GdMnSi (P4/nmm): theory against experiment

Net moment
- calculated, PBEsol+SOC: 3.054 μB/atom
- calculated, r2SCAN meta-GGA: 2.62 μB/atom
- calculated, r²SCAN+SOC: 3.211 μB/atom
- calculated, TM: 3.108 μB/atom
- calculated, DFT (PBE): 1.777 μB/atom
- calculated, BEEF-vdW: 3.104 μB/atom
- calculated, DFT (PBEsol): 3.072 μB/atom
- lab: 1.667 μB (saturation moment per atom, magnetisation)
- lab: 1.7 μB (saturation moment per atom, PbFCl type, 77 K, magnetisation)

Lattice constant c
- calculated, DFT (PBEsol): 7.059 Å
- lab: 7.16 Å (polycrystal, powder X-ray diffraction)
- lab: 7.18 Å (powder diffraction)

Lattice constant a
- calculated, DFT (PBEsol): 3.903 Å
- lab: 4.009 Å (powder X-ray diffraction)
- lab: 4.018 Å (powder diffraction)